{"compound": "AsP15Pd48", "space_group": "Cm", "method": "r2SCAN", "bulk modulus B_0 [GPa]": 154}
{"compound": "AsTe3Zr3", "space_group": "P3m1", "method": "r2SCAN+rVV10", "bulk modulus B_0 [GPa]": 48}
{"compound": "Sr-Cu-Ga compound Sr3Cu2Ga3", "space_group": "C2/m", "method": "r2SCAN", "bulk modulus B_0 [GPa]": 39}
{"compound": "W-Re compound W3Re", "space_group": "Pm-3n", "method": "r2SCAN", "bulk modulus B_0 [GPa]": 334}
{"compound": "two-layer pseudowollastonite (calcium metasilicate)", "method": "r2SCAN+rVV10", "bulk modulus B_0 [GPa]": 93, "experiment": "bulk modulus = 76 GPa (single crystal, single-crystal XRD in diamond anvil cell to 13.6 GPa)"}
{"compound": "V-Ni-Ir compound VNi2Ir", "space_group": "I4/mmm", "method": "r2SCAN", "bulk modulus B_0 [GPa]": 259}
{"compound": "B4O11Sc2Sr2", "space_group": "P-1", "method": "r2SCAN", "bulk modulus B_0 [GPa]": 114}
{"compound": "Nd-Sc-Sn compound NdScSn", "space_group": "I4/mmm", "method": "r2SCAN", "bulk modulus B_0 [GPa]": 64}
{"compound": "scandium manganese carbide (Sc15MnC8)", "space_group": "P3m1", "method": "r2SCAN", "bulk modulus B_0 [GPa]": 79}
{"compound": "magnesium zinc oxide (MgZn2O3)", "space_group": "Immm", "method": "r2SCAN", "bulk modulus B_0 [GPa]": 184}
{"compound": "indium aluminum nitride (InAl3N4)", "space_group": "Cm", "method": "r2SCAN", "bulk modulus B_0 [GPa]": 189}
{"compound": "CaIrZn2", "space_group": "Pnma", "method": "r2SCAN", "bulk modulus B_0 [GPa]": 69}